According to DFT-LDA, CsCl-type AlRh (in the unit cell of FeRh) (remark: doubtful) has a near-Fermi-level density of states (DOS, window half-width ≈ 0.2 eV) of 0.287 states/eV per atom.

In the lab, unstrained ZrNCl (R-3m) shows a band gap of 2.5 eV. According to HSE06 hybrid DFT, ZrNCl (space group R-3m) (-1.5% biaxial strain in the (0001) plane) has a calculated band-gap energy of 2.73 eV.